Simulation summary

CsK₂BiF₆ (cesium potassium bismuth fluoride) (R3), at 6 gigapascals by GAM -> atomic volume 18.7 Å3/atom
LaGe₂ (lanthanum germanide) (R3̄m) by DFT-PBEsol -> atomic volume 24.6 Å3/atom
ordered RaSr₀.₅Ca₀.₅Br₄ (C2/m) by DFT-PBEsol -> atomic volume 34.9 Å3/atom
intermetallic GaSn (P6̄m2) by PET-OMAD-S (machine-learned potential) -> atomic volume 22.7 Å3/atom
intermetallic NbAu₂ (P6/mmm) by HISS+SOC -> atomic volume 16.8 Å3/atom [experiment: volume = 16.69 Å³/atom (diffraction)]
pyrite-type SiO₂ (Pa3̄), at 1.5 gigapascals by non-SCC DFTB (tight binding) -> atomic volume 7.0 Å3/atom [experiment: SiO2 (P3121) at ambient pressure: volume = 12.56 Å³/atom (diffraction)]
cubic GeTe (Fm3̄m) by MACE-MPA-0 (machine-learned potential) -> atomic volume 27.1 Å3/atom [experiment: volume = 27.16 Å³/atom (diffraction)]
Cs₃Au₂Br (cesium gold bromide) (Immm), at 2 gigapascals by vdW-DF3-opt2 -> atomic volume 40.8 Å3/atom
MnCu2SiS4 (Pmn21) by PET-OMat-S (machine-learned potential) -> atomic volume 18.6 Å3/atom
intermetallic CuNiSn₄ (R3̄m) by optPBE-vdW -> atomic volume 22.3 Å3/atom
TaCo2B2 (I4/mmm), -2.25% biaxial strain in the (110) plane by DFT-HSE06 -> atomic volume 9.1 Å3/atom
intermetallic AgNiCu₂ (Pmm2) by DFT (LDA) -> atomic volume 12.0 Å3/atom
InAl2N3 (P3m1), +2% uniaxial strain along [0001] by r2SCAN-L -> atomic volume 12.2 Å3/atom
SrInN (P4/nmm) by DFT-HSE06 -> atomic volume 20.8 Å3/atom
BaCu₂HfS₄ (barium copper hafnium sulfide) (I222), uniaxial [100] strain of +1.2% by AM05 -> atomic volume 23.1 Å3/atom
ordered Ga₀.₅Al₀.₅As₀.₂₅Sb₀.₇₅ (P3m1) by PET-OMat-S (machine-learned potential) -> atomic volume 28.7 Å3/atom
chalcopyrite CdSnSb₂, biaxially strained by +2.4% in the (100) plane by PET-MAD-S 1.6+D3(BJ) (machine-learned potential) -> atomic volume 34.8 Å3/atom
RbPbSbBr₅Cl (P1) by DFT-HSE06 (remark: doubtful: the cells may differ in a second way, such as a distortion that only some of them made, so their differences needn't come from the stated change) -> atomic volume 41.5 Å3/atom
TaV₂SiC₄ (P3m1), biaxially strained by -2% in the (101̄0) plane by DFT-r2SCAN -> atomic volume 11.5 Å3/atom
beta-MoGe₂ (I4/mmm), uniaxial [001] strain of -0.8% by DFT-PBEsol -> atomic volume 14.8 Å3/atom [experiment: unstrained MoGe2 (Pnma): volume = 15.65 Å³/atom (diffraction)]
Al₅N₃O₃ (Pmm2) by SevenNet-0 (machine-learned potential) -> atomic volume 11.7 Å3/atom
InGa5As6 (P31m) by DFT-HSE06 -> atomic volume 23.8 Å3/atom
stannite BeCu₂SnSe₄ by DFT-PBEsol -> atomic volume 21.1 Å3/atom
TaNb₄CN₄ (P3m1) by DFT-PBEsol -> atomic volume 10.8 Å3/atom